Calculated properties

crystal	space group	case	theory	volume [Å^3/atom]	observed
ReAsF	P-6m2, No. 187	under 0.5 GPa pressure	optB86b-vdW	14.7	-
TaMo3S8	Imm2, No. 44	+1% uniaxial deformation along [001]	PBE+D3(BJ)	17.7	-
MnFe3	P4/mmm, No. 123	-	PET-OMat-S (machine-learned potential)	11.2	-
HfNb2TiC4	C2/m	-1.2% biaxial strain in the (001) plane	DFT (PBE)	11.2	-
ordered Sc0.5In0.5N	P4/mmm, No. 123	under 3 GPa pressure	DFT (PBE)	12.1	-
Ru3Ni5Ge2Si2	P3m1, No. 156	-	r2SCAN meta-GGA	12.0	-
Ti4In2NO	P-3m1, No. 164	-	MACE-MPA-0 (machine-learned potential)	14.5	-
GdNdPb9	Pmmn, No. 59	-	PBE+U	32.8	-
ordered In0.5Al0.5Te	R-3m, No. 166	-	PET-MAD-S 1.6 (machine-learned potential)	28.6	-
Cs2GeSnCl6	P4/mmm, No. 123	-	PET-OMAD-S (machine-learned potential)	30.9	-
InGaSe2	I222	+1% biaxial strain in the (001) plane	PET-MAD-S 1.6 (machine-learned potential)	26.5	-
LuIn3	Pm-3m, No. 221	-	SevenNet-0 (machine-learned potential)	24.6	volume = 23.59 Å³/atom (diffraction)
RuNiSi2	P21, No. 4	-2% uniaxial deformation along [001]	MACE-MPA-0 (machine-learned potential)	12.1	-
Cr5Te8	P-3m1	+2% biaxial strain in the (0001) plane	DFT (PBE)	26.1	-
m-hafnium dioxide	-	(001) in-plane biaxial strain of -1%	DFT (PBE)	11.7	unstrained HfO2 (P21/c): volume = 11.53 Å³/atom (diffraction)
hcp Ru	P63/mmc	-	DFT (PBE)	13.8	volume = 13.57 Å³/atom (diffraction)